Calculated properties

Formula & Symmetry & Functional & Result & observed \\
\hline
PbGeTe$_2$ & R3m & r2SCAN+rVV10 & lowest optical phonon frequency -20 cm⁻¹; highest optical phonon frequency for q → 0 including the nonanalytic term 160 cm⁻¹ & - \\
Ta$_3$V$_2$WC & Fd$\bar{3}$m & GGA-PBEsol & ρ$_{calc}$ 13.92 g cm⁻³; decomposition energy (negative if stable) 35 meV atom⁻¹; DOS at E$_F$ 0.89 per eV per atom & - \\
MgGaGeAs$_3$ & Cc & HSE06 & calculated band gap 1.53 eV & - \\
pyrite-type lead dioxide & Pa$\bar{3}$ & r²SCAN & volume per atom 12.9 A^3/atom & PbO2 (P42/mnm): volume = 13.88 Å³/atom (diffraction) \\